At the PBEsol level, LiCaAg [No. 62] shows a volume of 23 Å³ per atom.

At the r2SCAN level, IrBe2Al [No. 216] shows a volume of 11 Å³ per atom.

According to r2SCAN+rVV10, KNa2Ni2N2 [Immm] has a volume of 17 Å³ per atom.

According to r2SCAN, Lu2Fe2Ge2C [C2/m] has a volume of 16 Å³ per atom.

In experiments on PdAsSe (P213), the volume is 18.87 Å³/atom (diffraction). According to r2SCAN+rVV10, PdAsSe [No. 15] has a volume of 21 Å³ per atom.

At the r2SCAN+rVV10 level, Ba2Mo3As3 [No. 187] shows a volume of 24 Å³ per atom.

At the r2SCAN level, Ti2TcPt [Fm-3m] shows a volume of 15 Å³ per atom.

According to r2SCAN+rVV10, Cs2GeCl4 [No. 63] has a volume of 34 Å³ per atom.

According to r2SCAN+rVV10, delafossite CoPdO2 [R-3m] has a volume of 10 Å³ per atom.

According to HSE06+D3, HfS3 [No. 11] has a volume of 20 Å³ per atom.

According to HSE06+D3, YGaSe3 [No. 36] has a volume of 26 Å³ per atom.

According to r2SCAN, Ca2YbTl2H2 [No. 139] has a volume of 22 Å³ per atom.